Computed values

BaPtBi (P-6m2); r2SCAN+rVV10; volume: 30.7 Å³ per atom
Rb3Lu(PO4)2 (P-3); r²SCAN; volume: 15.8 Å³ per atom
PdTaRbAs₂ (P3m1, trigonal); r2SCAN+rVV10; volume: 25.1 Å³ per atom
CuHoS₂ (Pnma, orthorhombic); r2SCAN+rVV10; volume: 20.1 Å³ per atom [observed: volume = 20.76 Å³/atom (diffraction)]
InHgMg (P4mm, tetragonal); GGA-PBEsol; volume: 22.3 Å³ per atom
Lu₆B₄O₂₂C₄ (P2₁/c, monoclinic); r²SCAN; volume: 12.3 Å³ per atom
MoTi₃C₄ (I4/mmm, tetragonal); GGA-PBE; volume: 10.2 Å³ per atom
HgBaSbF (P4/nmm, tetragonal); r2SCAN+rVV10; volume: 25.3 Å³ per atom
MoTaBC (Cmcm, orthorhombic); r²SCAN; volume: 10.7 Å³ per atom
AlNaSiS₄ (I222, orthorhombic); r²SCAN; volume: 23.4 Å³ per atom
SnNi₂Tb (Fm3̄m, cubic); r²SCAN; volume: 16.7 Å³ per atom
BiCaS₂I (C2/m, monoclinic); rev-vdW-DF2; volume: 28.7 Å³ per atom
Sc2InN (P63/mmc); r2SCAN+rVV10; volume: 17.0 Å³ per atom
Bi₂Ti₂N (P3̄m1, trigonal); r²SCAN; volume: 20.4 Å³ per atom
RbSbB₂O₆ (Pmn2₁, orthorhombic); r²SCAN; volume: 13.3 Å³ per atom [observed: RbSbB2O6 (Cc): volume = 12.67 Å³/atom (293 K, diffraction)]
1T-iridium ditelluride; r2SCAN+D4; volume: 24.4 Å³ per atom [observed: IrTe2 (C2): volume = 23.77 Å³/atom (100 K, diffraction)]
AuGeAs (P2₁3, cubic); GGA-PBE; volume: 20.3 Å³ per atom
TlNaRb₂F₆ (Fm3̄m, cubic); r²SCAN; volume: 17.0 Å³ per atom
Y2Cu6Zn11 (R-3m); r²SCAN; volume: 14.6 Å³ per atom
GaLuS₂ (R3m, rhombohedral); r²SCAN; volume: 23.4 Å³ per atom
Cu₄SiS₄ (P2₁/c, monoclinic); r²SCAN; volume: 16.8 Å³ per atom
NaPF₆ (sodium hexafluorophosphate) (R3̄, rhombohedral); r²SCAN; volume: 11.3 Å³ per atom [observed: NaPF6 (Fm-3m): volume = 13.79 Å³/atom (diffraction)]
NaKCl₂ (Imma, orthorhombic); r²SCAN; volume: 26.9 Å³ per atom
Tl2Mg3Cl6 (P-3m1); r2SCAN+rVV10; volume: 24.3 Å³ per atom
YPb₂TlTe₄ (P2/m, monoclinic); r2SCAN+rVV10; volume: 33.7 Å³ per atom
BaHfN2 (P4/nmm); GGA-PBE; volume: 18.2 Å³ per atom
BiSrCsO₃ (P3, trigonal); r²SCAN; volume: 22.7 Å³ per atom
AgLiGe₂Cl₆ (R3, rhombohedral); r²SCAN; volume: 27.3 Å³ per atom
CuLi₂P₂ (I4̄m2, tetragonal); r²SCAN; volume: 14.4 Å³ per atom
Be₈Cu₃Mo (P3m1, trigonal); r²SCAN; volume: 9.3 Å³ per atom
SnNa₃ (Immm, orthorhombic); r²SCAN; volume: 27.6 Å³ per atom
rhombohedral lead zirconate (R3c, rhombohedral); r²SCAN; volume: 14.6 Å³ per atom [observed: PbZrO3 (Pbam): volume = 14.25 Å³/atom (300 K, diffraction)]